Computed values

In experiments on Ba2MgWO6 (Fm-3m), the volume is 13.32 Å³/atom (diffraction). According to GGA-PBEsol, double perovskite Ba2MgWO6 (Fm-3m) has a volume of 13.2 A^3/atom.

At the r2SCAN+D3(BJ) level, ordered Cs$_{0.5}$K$_{0.5}$S (Imm2) shows a volume of 37.7 A^3/atom.

According to r2SCAN+rVV10, CdPb$_{2}$As$_{2}$ (R$\bar{3}$m) has a volume of 26.4 A^3/atom.

At the r2SCAN0 level, Cu$_{2}$ZnGeSeS$_{2}$Te (Cm) shows a volume of 21.3 A^3/atom.

At the HSE level, CuCdHgAs2O8 (P1) shows a volume of 14.2 A^3/atom.

At the LDA level, Y2SbTe (P4/mmm) shows a volume of 27.5 A^3/atom.

According to GGA-PBEsol, Ti2Rh (Fd-3m) has a volume of 14.7 A^3/atom.

At the LDA level, Rb$_{2}$LiIrO$_{6}$ (Fm$\bar{3}$m) shows a volume of 12.7 A^3/atom.

In the lab, TiN (Fm-3m) shows a volume of 9.51 Å³/atom (diffraction). According to GGA-PBEsol, TiN (Pm-3m) has a volume of 11.4 A^3/atom.

At the r2SCAN+D3(BJ) level, BeZn$_{3}$S$_{4}$ (P$\bar{4}$m2) shows a volume of 17.9 A^3/atom.

According to r2SCAN+rVV10, RuCoGa$_{2}$ (C2/m) has a volume of 12.5 A^3/atom.

According to GGA-PBEsol, BaNbSbO6 (Cm) has a volume of 15.8 A^3/atom.

According to PET-OMat-S (machine-learned potential), BeZnGe$_{2}$Bi$_{4}$ (I$\bar{4}$) has a volume of 31.1 A^3/atom.

At the LDA level, Al$_{2}$B$_{3}$As$_{3}$Sb$_{2}$ (Imm2) shows a volume of 18.5 A^3/atom.

According to HSE, MgSb4O8 (P-1) has a volume of 14.5 A^3/atom.

At the r²SCAN level, Zn$_{5}$Cu$_{4}$ (I4/mmm) (under 12 GPa) shows a volume of 11.7 A^3/atom.

In the lab, Pt3In (Pm-3m) shows a volume of 15.86 Å³/atom (diffraction). According to r²SCAN, L12 Pt3In (Pm-3m) has a volume of 16.2 A^3/atom.

According to vdW-DF2, KLuRuH6 (F-43m) has a volume of 11.1 A^3/atom.

According to LDA, Ni$_{2}$CuAl (I4/mmm) (+1% biaxial strain parallel to (001)) has a volume of 10.9 A^3/atom.

According to SevenNet-0 (machine-learned potential), SrIn$_{2}$ (P4/nmm) has a volume of 32.3 A^3/atom.

At the r²SCAN level, ordered AlAs$_{0.875}$Sb$_{0.125}$ (P$\bar{4}$m2) shows a volume of 23.6 A^3/atom.

According to r²SCAN, Mg$_{2}$CoSn (P6$_{3}$/mmc) has a volume of 18.1 A^3/atom.

According to GGA-PBEsol, Mo$_{3}$Pb (Pm$\bar{3}$n) has a volume of 16.8 A^3/atom.

When YAg2In (Fm-3m) is measured, the volume is 20.66 Å³/atom (diffraction). At the HISS level, L21 YAg$_{2}$In shows a volume of 21.2 A^3/atom.